Computed values

Experimentally, AlScO3 (perovskite, Pnma) has a shear modulus of 140 GPa (isotropic aggregate).
Task: estimate the MACE-MPA-0 (machine-learned potential) result for trigonal AlScO3 (P3m1).
Answer: VRH shear modulus G 51.69 GPa, Young's modulus E in the Hill approximation 129.5 GPa, C11 293.0 GPa, C12 98.28 GPa, C13 20.09 GPa and C33 87.15 GPa

Q: What does PET-OMAD-S (machine-learned potential) give for SnGeCS (R3m) (at 8 GPa)?
A: The mean atomic volume is 17.0 Å^3/atom.

Task: estimate the DFT (r2SCAN) result for AlBN2 (R3m) (+2% biaxial strain in the (0001) plane, other dimensions held).
Answer: average nearest-neighbor distance 1.658 Å, shortest bond length from Al to its first coordination sphere 1.824 Å and maximum first-shell Al–neighbour separation r_max 1.881 Å

As measured, unstrained BiVO4 (Pbcn) has a volume of 13.51 Å³/atom (diffraction).
Task: estimate the DFT (PBEsol) result for tetragonal scheelite BiVO4 (-1.5% [110] uniaxial strain).
Answer: mean atomic volume 12.5 Å^3/atom

Q: What does hybrid DFT (HSE06) give for BaTi2SnO6 (Fm-3m)?
A: The calculated minimum direct energy gap is 2.981 eV.

Q: What does DFT (PBE) give for In3GaAs4 (P-43m) (remark: doubtful)?
A: The frequency of the lowest Γ-point optical mode (negative values denote imaginary frequencies) is 53.03 cm^-1.

Task: estimate the DFT (PBEsol) result for tetragonal HfNbCr2Mo4 (P4/mmm) (at the lattice parameters of HfNbW2Mo4) (remark: doubtful: the average over energy may be far from the value at the Fermi level itself, and can even change the other way).
Answer: density of electronic states g(E) within roughly 0.2 eV on either side of the Fermi level 0.739 states/eV per atom

Q: What does hybrid DFT (HSE06) give for a 2D slab of GeSe2 (biaxial in-plane strain ε = +0.8%)?
A: The calculated band-gap energy is 0.64 eV.